Cd6S5Se in P3m1, no. 156 | Stillinger-Weber (force field) | elastic constant C44: 36.97 GPa | Poisson's ratio (Hill average): 0.229 | longitudinal speed of sound in a polycrystal: 4.745 km/s | transverse speed of sound in a polycrystal: 2.814 km/s | elastic Debye temperature: 316.1 K
Cu3S2Se in P-6m2, no. 187, -4.5% biaxial (0001) strain at constant perpendicular cell length | GGA-PBEsol | density of states within about 0.4 eV of the Fermi level: 0.253 states/eV per atom | energy relative to the unstrained cell: 61.41 meV/atom | mean in-plane stress, positive in tension: -13.89 GPa
Mo2KS6 in Fd-3m, no. 227 | MACE-MPA-0 (machine-learned potential) | bulk modulus: 27 GPa
MoTaSe4 in P-6m2, no. 187 | PBE+D3(BJ) | resistivity times mean free path, ρλ (along c): 248.2 10⁻¹⁶ Ω m²
CsRbAuInCl6 in F-43m | PET-MAD-S 1.6 (machine-learned potential) | volume: 28.9 Å³ per atom
Zr2Te3 in R-3, no. 148, ε_[0001] = +1%, uniaxial | GGA-PBEsol | volume: 27.2 Å³ per atom
monoclinic NbTe2 in C2/m | PBE+D3(BJ) | volume: 25.0 Å³ per atom [experiment: volume = 26.20 Å³/atom (diffraction)]
NiCoAl in F-43m, -2.25% biaxial strain in the (001) plane, other dimensions held | GGA-PBEsol | density of states within about 0.2 eV of the Fermi level: 1.506 states/eV per atom | mean Fermi velocity: 1.625 10⁵ m/s | spin polarisation near the Fermi level: -65.23 % | largest spin moment on one atom: 0.620 μB
Sn2CaSrO6 in Fm-3m, no. 225, 7.5 GPa | GGA-PBEsol | volume: 12.6 Å³ per atom
KO3Br in R3m, +2.4% uniaxial strain along [1-100], other dimensions held | GGA-PBE | static permittivity: 7.2 [experiment: unstrained KO3Br (R3m): static permittivity = 7.3 (298 K, at 2 MHz)]
GaP, same cell size and shape as GaAs | PET-MAD-S 1.6 (machine-learned potential) (remark: without LO-TO splitting) | top optical phonon: 305 cm⁻¹ [experiment: unstrained GaP (zinc blende, F-43m): highest zone-centre phonon = 367 cm⁻¹ (Raman spectroscopy)]
HfSc2SrO6 in Imm2, no. 44, (001) plane strained biaxially by -0.75% | GGA-PBEsol | lattice constant a: 5.710 Å | lattice constant b: 7.873 Å | lattice constant c: 5.507 Å | density: 6.064 g/cm³ | mean distance to the nearest neighbour: 2.059 Å | shortest distance from Hf to its first shell of neighbours: 2.018 Å
Cr2OSI2 in Pmm2 | rev-vdW-DF2 | largest spin moment on one atom: 2.957 μB
Al2SnGeO6 in R3, no. 146, (0001) plane strained biaxially by +2.4% | GGA-PBEsol | volume: 10.6 Å³ per atom
Re2Hf in P6_3/mmc, no. 194, (0001) plane strained biaxially by +1.5% | GGA-PBEsol | lattice constant a: 5.302 Å | lattice constant c: 8.440 Å | density: 17.81 g/cm³ | mean distance to the nearest neighbour: 2.725 Å | shortest distance from Re to its first shell of neighbours: 2.562 Å | longest distance from Re to its first shell of neighbours: 2.740 Å [experiment: unstrained Re2Hf (C14, P63/mmc): a = 5.248, c = 8.593 Å]
ScN in P63/mmc | MACE-MPA-0+D3(BJ) (machine-learned potential) | shear modulus (Hill average): 80.50 GPa | Young's modulus (Hill average): 209.7 GPa | Poisson's ratio (Hill average): 0.303
TiSiO4 in P6_3, no. 173 | GGA-PBE (remark: doubtful: it includes the strain energy of another functional's geometry) | energy of formation: -2.93 eV per atom
Pd3Fe in C2/m | GGA-PBE | density: 10.59 g/cm³ | mean distance to the nearest neighbour: 2.686 Å | lattice constant a: 9.111 Å | lattice constant b: 2.774 Å | lattice constant c: 4.753 Å | β of the conventional cell: 101.7 °
hexagonal CdS, (0001) plane strained biaxially by -0.75% | GGA-PBE (remark: without LO-TO splitting) | top optical phonon: 283 cm⁻¹ [experiment: CdS (F-43m): highest zone-centre phonon = 246 cm⁻¹ (film, 4.1 nm, 100 K, in situ resonant Raman)]
GaScP2O8 in P-4, no. 81 | r²SCAN | mean electron mass: 0.67 electron masses
Ge2Si in P3m1, -2% uniaxial strain along [11-20] | r²SCAN | energy relative to the unstrained cell: 4.650 meV/atom | uniaxial stress, positive in tension: -3.304 GPa
Zn2CdS2Te in Imm2, no. 44 | PBEsol+D3 | mean electron mass: 0.09 electron masses
Cu | CHGNet 0.3.0 (machine-learned potential) | volume: 11.8 Å³ per atom [experiment: volume = 11.50 Å³/atom (diffraction)]
ZrCs2Br3I3 in R3m, no. 160 | r²SCAN | theoretical band gap: 2.32 eV
ReMoS3Se in P3m1, no. 156, (0001) plane strained biaxially by -1.5% | PBE+D3(BJ) | strain normal to the (0001) plane: 1.234 %
ScInN2 in R3m, no. 160 | DFT-LDA | theoretical smallest direct gap: 1.284 eV
SbSBr in Pnma, +1.2% biaxial strain in the (100) plane | PBE0@PBE | theoretical smallest direct gap: 3.163 eV [experiment: unstrained SbSBr (Pnma): optical gap = 2.2 eV (approximate, light absorption)]
SrPbAsI in Pmm2 | HSE06@PBE | theoretical smallest direct gap: 1.663 eV
RbAsF6 in R-3, no. 148 | GGA-PBE (remark: doubtful) | volume: 18.6 Å³ per atom
InAl2GaO6 in R3, no. 146 | r²SCAN (remark: doubtful) | hole mass (harmonic mean over directions): 1.867 m_e
CrVO4-type PVO4, (001) plane strained biaxially by -0.75% | r²SCAN | largest spin moment on one atom: 1.888 μB | energy relative to the unstrained cell: 1.275 meV/atom | mean in-plane stress, positive in tension: -2.047 GPa [experiment: unstrained PVO4 (Cmcm): ordered moment = 0.8 μB (for V, 2 K, neutron powder diffraction)]
CuO in P4_2/mmc, no. 131, ε_[110] = +1%, uniaxial | PET-MAD-S 1.6 (machine-learned potential) | energy relative to the unstrained cell: 0.041 meV/atom | uniaxial stress, positive in tension: 0.093 GPa